When 6H-silicon carbide [P6_3mc] is calculated with GW (G0W0 from PBEsol), the theoretical band gap is 2.87 eV. In experiments on SiC (P63mc), the band gap is 2.86 eV (6H, 298 K, indirect). When zinc-blende SiGe [F-43m] (ε_biax = +1.6% in the (001) plane) is calculated with optB88-vdW, the volume is 22.6 Å³ per atom. When KNaCl2 [P-3m1] (-0.75% biaxial strain in the (0001) plane) is calculated with GW (G0W0 from PBE), the theoretical band gap is 7.82 eV. We ran BLYP on HfSn3O8 [Pmmm] (remark: doubtful: it includes the strain energy of another functional's geometry) and found that its energy of formation is -1.96 eV per atom. When rock-salt strontium oxide [Fm-3m] (under 20 GPa pressure) is calculated with GW (G0W0 from LDA), the theoretical smallest direct gap is 5.236 eV. As measured, SrO (NaCl type, Fm-3m) at ambient pressure has a smallest direct gap of 5.79 eV (single crystal, 2 K, direct gap at X point). We ran PET-MAD-S 1.6 (machine-learned potential) on MoTaCSi [R3m] (remark: without LO-TO splitting) and found that its top optical phonon is 645 cm⁻¹. When V2MoNbO8 [Pmmm] is calculated with DFT (PBEsol), the density of states within about 0.4 eV of the Fermi level is 0.543 states/eV per atom, the spin polarisation near the Fermi level is 54.45 % and the largest spin moment on one atom is 1.525 μB. We ran DFT (PBEsol) on zinc-blende cadmium sulfide [F-43m] (-3% uniaxial strain parallel to [001]) (remark: doubtful) and found that its mean electronic relative permittivity is 6.488 and its long-wavelength refractive index (mean over directions) is 2.547. In experiments on unstrained CdS (hawleyite, F-43m), the refractive index is 2.5 (at 589 nm). In experiments on unstrained CdS (zincblende, F-43m), the electronic permittivity is 5.27. We ran PBE0 on lutetium tantalate (LuTaO4) [P-4m2] and found that its theoretical band gap is 4.86 eV. When WEuLuC2 [Pnma] is calculated with PBE+U, the net moment is 0.00 μB per atom. We ran PET-OMAD-S+D3(BJ) (machine-learned potential) on In4Se3S [P-6m2] and found that its energy of formation is -0.46 eV per atom. We ran DFT (PBE) on GeSiO4 [Cmmm] (+3% uniaxial strain along [010], other dimensions held) (remark: without LO-TO splitting) and found that its top optical phonon is 815 cm⁻¹. We ran r²SCAN+D3(BJ) on Sn2CuAu [P-31m] and found that its volume is 20.6 Å³ per atom. When AgCu [P3m1] (-2.25% biaxial strain in the (11-20) plane, other dimensions held) is calculated with AM05, the density of states within about 0.2 eV of the Fermi level is 0.283 states/eV per atom and the mean Fermi velocity is 11.18 10⁵ m/s. We ran EAM (force field) on dhcp palladium and found that its elastic constant C44 is 38.54 GPa, its Poisson's ratio (Hill average) is 0.382, its longitudinal speed of sound in a polycrystal is 4.657 km/s, its transverse speed of sound in a polycrystal is 2.032 km/s and its elastic Debye temperature is 278.4 K. As measured, Pd (Fm-3m) has a Poisson's ratio of 0.39 (296 K, annealed), a longitudinal speed of sound of 4.57 km/s (ultrasonic), a transverse speed of sound of 1.958 km/s (298 K, quasi-isotropic) and a Debye temperature of 271 K (compiled low-temperature limit). We ran DFT (PBEsol) on AuNiMn2Sb2 [R3m] and found that its net moment is 1.48 μB per atom. We ran DFT (PBE) on a sheet of BiInSe2Te (-1% biaxial strain in its plane) (remark: doubtful) and found that its electron affinity is 4.47 eV. We ran DFT (PBE) on Al3InAs4 [P-43m] (+1.5% uniaxial strain parallel to [001]) (remark: doubtful) and found that its mean electronic relative permittivity is 10.92 and its long-wavelength refractive index (mean over directions) is 3.304. We ran PBEsol+U on FeMnSb2O6 [Cm] and found that its net moment is 0.89 μB per atom. We ran MACE-MPA-0 (machine-learned potential) on TaSi3C4 [P3m1] and found that its elastic constant C44 is 68.49 GPa. When willemite-II silicon nitride is calculated with DFT (PBEsol), the lowest optical phonon at the zone centre (negative if imaginary) is 272.7 cm⁻¹ and the mean electronic relative permittivity is 4.743. Experiment gives Si3N4 (amorphous) an electronic permittivity of 3.8. When Al2GaMn2Si [P4mm] is calculated with DFT (PBE), the theoretical band gap is 0.00 eV. When MnCu6O8 [Fm-3m] is calculated with r2SCAN meta-GGA, the net moment is 0.09 μB per atom. We ran DFT (PBEsol) on Cr2CuS2Te2 [Cm] (ε_biax = -0.75% in the (100) plane) and found that its net moment is 0.73 μB per atom. When Li3SbTe4 [Pmm2] is calculated with DFT (PBE), the volume is 33.0 Å³ per atom. When Zn3Mn [P6_3/mmc] (+2% uniaxial strain parallel to [1-100]) is calculated with DFT (PBEsol), the net moment is 0.74 μB per atom. We ran DFT (PBEsol) on GaAgOTe [R3m] and found that its energy of formation is -0.39 eV per atom. When cinnabar mercury telluride [P3_121] (under 2 GPa pressure) is calculated with HSE06 hybrid DFT, the theoretical band gap is 0.66 eV. In experiments on HgTe (phase not stated) at ambient pressure, the band gap is 0.0 eV (zero-gap material). We ran PBE+D3(BJ) on MoWSe3Te [P3m1] (ε_biax = -1% in the (0001) plane) and found that its lattice constant a is 3.294 Å, its lattice constant c is 26.06 Å, its density is 8.734 g/cm³, its mean distance to the nearest neighbour is 2.558 Å, its shortest distance from Te to its first shell of neighbours is 2.692 Å and its longest distance from Te to its first shell of neighbours is 2.701 Å. When Hg2Cd2S3Se [P3m1] is calculated with PET-OMat-S (machine-learned potential), the lowest optical phonon at the zone centre (negative if imaginary) is 24.61 cm⁻¹. When Sb4As3I3 [C2/m] (ε_biax = +2% in the (001) plane) is calculated with PBE+D3(BJ), the volume is 30.1 Å³ per atom. When HgCuAl2O4 [P-6m2] is calculated with LAK, the density of states within about 0.2 eV of the Fermi level is 0.143 states/eV per atom, the spin polarisation near the Fermi level is -53.84 % and the largest spin moment on one atom is 0.280 μB.